{"formula": "bismuth oxyselenide (Bi₂O₂Se)", "sg": "I4/mmm, tetragonal", "case": "+1.5% shear strain between [100] and [001]", "xc": "r²SCAN+rVV10", "theoretical min. direct gap [eV]": 1.664}
{"formula": "ZnIn2Se4", "sg": "Aem2", "xc": "HSE06@PBE", "theoretical min. direct gap [eV]": 1.738, "expt.": "ZnIn2Se4 (alloy, I-42m): smallest direct gap = 1.82 eV"}